{"compound": "YGaAlN3", "space_group": "Cc", "method": "DFT (r2SCAN)", "calculated minimum direct band gap [eV]": 2.86}
{"compound": "B2 Mg1 N2", "space_group": "R-3m", "method": "hybrid DFT (HSE06)", "calculated minimum direct band gap [eV]": 5.61}
{"compound": "ScTa3S6", "space_group": "P63/mcm", "method": "hybrid DFT (HSE06)", "calculated minimum direct band gap [eV]": 0.91, "density ρ [g cm⁻³]": 6.98, "energy relative to the most stable decomposition products [meV atom⁻¹]": -51}
{"compound": "Ag2 Ba1 Ge1 S4", "space_group": "I-42m", "method": "hybrid DFT (HSE06)", "calculated minimum direct band gap [eV]": 2.16}
{"compound": "Ge2 Sb2 Se4 Te1", "space_group": "P-3m1", "method": "HSE06+D3", "calculated minimum direct band gap [eV]": 0.60, "density ρ [g cm⁻³]": 6.30}
{"compound": "B2 Be1 N4 Si1", "space_group": "Pmn21", "method": "hybrid DFT (HSE06)", "calculated minimum direct band gap [eV]": 6.59, "density ρ [g cm⁻³]": 3.41, "energy relative to the most stable decomposition products [meV atom⁻¹]": 147}
{"compound": "YMg5Al9C10", "space_group": "Cm", "method": "r²SCANh", "calculated minimum direct band gap [eV]": 1.82, "bandgap calculated with spin–orbit coupling (SOC) [eV]": 1.81, "density ρ [g cm⁻³]": 3.21, "energy relative to the most stable decomposition products [meV atom⁻¹]": 44}
{"compound": "stannite CuZn2GaS4", "method": "hybrid DFT (HSE06)", "calculated minimum direct band gap [eV]": 2.63, "bandgap calculated with spin–orbit coupling (SOC) [eV]": 2.63}
{"compound": "Li1 Nb3 O8", "space_group": "P21/c", "method": "hybrid DFT (HSE06)", "calculated minimum direct band gap [eV]": 4.78, "bandgap calculated with spin–orbit coupling (SOC) [eV]": 4.73, "density ρ [g cm⁻³]": 5.00, "energy relative to the most stable decomposition products [meV atom⁻¹]": -2, "experiment": "band gap 3.71 eV (powder, diffuse reflectance)"}
{"compound": "Ca1 Hg1 O6 Ti2", "space_group": "Cmcm", "method": "r²SCANh", "calculated minimum direct band gap [eV]": 3.33, "bandgap calculated with spin–orbit coupling (SOC) [eV]": 3.32, "density ρ [g cm⁻³]": 6.45, "energy relative to the most stable decomposition products [meV atom⁻¹]": 32}
{"compound": "Cd2 Hg1 S2 Se1", "space_group": "Imm2", "method": "hybrid DFT (HSE06)", "calculated minimum direct band gap [eV]": 1.21}
{"compound": "As1 Bi1 S1 Te2", "space_group": "R3m", "method": "hybrid DFT (HSE06)", "calculated minimum direct band gap [eV]": 0.94}